Calculated properties

- LiAg (#227): PBEsol volume 16.0 Å³/atom; vs experiment: LiAg (Pm-3m): volume 15.90 Å³/atom (diffraction)
- InGa$_{3}$P$_{2}$As$_{2}$ (#156): PBEsol volume 22.7 Å³/atom
- AlB2N2P (I-4m2): r2SCAN volume 9.4 Å³/atom
- ordered In$_{0.25}$Ga$_{0.75}$N (#115), +0.75% uniaxial strain along [100]: PET-OMat-S+D3(BJ) (machine-learned potential) volume 12.5 Å³/atom